When iron monoboride (FeB) (Pnma) (+1% uniaxial strain along [001]) is calculated with r2SCAN, the density of electronic states g(E) within roughly 0.2 eV on either side of the Fermi level is 0.592 states/eV per atom, the spin polarisation in the vicinity of the Fermi level is -33.73 % and the maximum local spin moment is 1.933 Bohr magnetons. Measurements on unstrained FeB (Pnma) find an ordered moment of 1.1 μB (for Fe, 4 K, magnetisation).
When a freestanding sheet of Hf3Se5Te (-2.4% biaxial strain in its plane) is calculated with PW91 (remark: doubtful), the density of electronic states g(E) within roughly 0.2 eV on either side of the Fermi level is 0.120 states/eV per atom.
We ran r2SCAN on YNiC2 (Amm2) (-3% biaxial strain in the (001) plane, other dimensions held) and found that its density of electronic states g(E) within roughly 0.2 eV on either side of the Fermi level is 0.295 states/eV per atom, its average electron speed at the Fermi level is 3.747 10⁵ m/s, its energy relative to the unstrained structure is 28.23 meV atom⁻¹ and its mean in-plane stress (negative in compression) is -13.20 GPa.
We ran PBEsol on AuSn2 (Fm-3m) (on the lattice of AuIn2) and found that its density of electronic states g(E) within roughly 0.2 eV on either side of the Fermi level is 0.498 states/eV per atom, its average electron speed at the Fermi level is 9.919 10⁵ m/s, its c11 is 137.3 GPa, its c12 is 91.87 GPa and its c44 is -4.87 GPa.
When LiGaGe (P6_3mc) is calculated with PBE (remark: doubtful), the density of electronic states g(E) within roughly 0.2 eV on either side of the Fermi level is 0.079 states/eV per atom.
We ran PBEsol on fcc nickel monohydride (remark: doubtful) and found that its density of electronic states g(E) within roughly 0.2 eV on either side of the Fermi level is 0.392 states/eV per atom.
We ran r2SCAN on indium(II) selenide (InSe) (P6_3/mmc) (started as wurtzite) and found that its density of electronic states g(E) within roughly 0.2 eV on either side of the Fermi level is 0.471 states/eV per atom and its average electron speed at the Fermi level is 6.319 10⁵ m/s.
We ran PBEsol on CrCuSeTe (P3m1) (-0.8% uniaxial strain along [0001]) and found that its density of electronic states g(E) within roughly 0.2 eV on either side of the Fermi level is 0.266 states/eV per atom, its average electron speed at the Fermi level is 3.460 10⁵ m/s, its spin polarisation in the vicinity of the Fermi level is 65.22 %, its maximum local spin moment is 2.928 Bohr magnetons and its energy relative to the unstrained structure is 0.260 meV atom⁻¹.
We ran PBE on cubic trivanadium silicide and found that its density of electronic states g(E) within roughly 0.2 eV on either side of the Fermi level is 1.491 states/eV per atom.
We ran r2SCAN on HfAg (P4/nmm) and found that its density of electronic states g(E) within roughly 0.2 eV on either side of the Fermi level is 0.519 states/eV per atom and its average electron speed at the Fermi level is 4.841 10⁵ m/s.
When rhenium diboride (ReB2) (Pmmn) is calculated with PBE, the density of electronic states g(E) within roughly 0.2 eV on either side of the Fermi level is 0.287 states/eV per atom.
We ran PBE on TiOHCl (Pmm2) (+0.8% biaxial strain in the (001) plane) and found that its density of electronic states g(E) within roughly 0.2 eV on either side of the Fermi level is 0.381 states/eV per atom, its average electron speed at the Fermi level is 2.361 10⁵ m/s, its spin polarisation in the vicinity of the Fermi level is -2.52 % and its maximum local spin moment is 0.785 Bohr magnetons.
When Pd3Cu3Sn2 (R-3m) is calculated with LDA, the density of electronic states g(E) within roughly 0.2 eV on either side of the Fermi level is 0.341 states/eV per atom.
When CoAl7 (Pmmm) is calculated with PBE, the density of electronic states g(E) within roughly 0.2 eV on either side of the Fermi level is 0.369 states/eV per atom.
When Li2AgSn (F-43m) is calculated with LDA, the density of electronic states g(E) within roughly 0.2 eV on either side of the Fermi level is 0.248 states/eV per atom and the average electron speed at the Fermi level is 10.50 10⁵ m/s.
When Si5C3Ge2 (P3m1) is calculated with PBEsol, the density of electronic states g(E) within roughly 0.2 eV on either side of the Fermi level is 0.211 states/eV per atom.
When Mg2PdAl (F-43m) (on the lattice of Li2PdAl) is calculated with vdW-DF, the density of electronic states g(E) within roughly 0.2 eV on either side of the Fermi level is 0.233 states/eV per atom and the average electron speed at the Fermi level is 10.68 10⁵ m/s.
We ran WC on Ti2CoAl3 (P4mm) (at 2.5 GPa) and found that its density of electronic states g(E) within roughly 0.2 eV on either side of the Fermi level is 0.798 states/eV per atom.
We ran LDA on OsTcO6 (P4/mmm) and found that its density of electronic states g(E) within roughly 0.2 eV on either side of the Fermi level is 0.287 states/eV per atom.
We ran PBEsol on Mo2RhPt (Pmm2) and found that its density of electronic states g(E) within roughly 0.2 eV on either side of the Fermi level is 0.863 states/eV per atom.
We ran PBEsol on half-Heusler MgCuSb (-1.5% biaxial strain in the (001) plane) and found that its density of electronic states g(E) within roughly 0.2 eV on either side of the Fermi level is 0.141 states/eV per atom, its energy relative to the unstrained structure is 3.800 meV atom⁻¹ and its mean in-plane stress (negative in compression) is -2.004 GPa.
We ran BLYP on MgY2NiAg (Cmmm) (+4.5% biaxial strain in the (100) plane, other dimensions held) (remark: doubtful) and found that its density of electronic states g(E) within roughly 0.2 eV on either side of the Fermi level is 0.835 states/eV per atom.
We ran WC on NiCd2Al (Pm) and found that its density of electronic states g(E) within roughly 0.2 eV on either side of the Fermi level is 0.418 states/eV per atom.
We ran LDA (VWN) on Ni3AuInBi (P3m1) and found that its density of electronic states g(E) within roughly 0.2 eV on either side of the Fermi level is 0.426 states/eV per atom.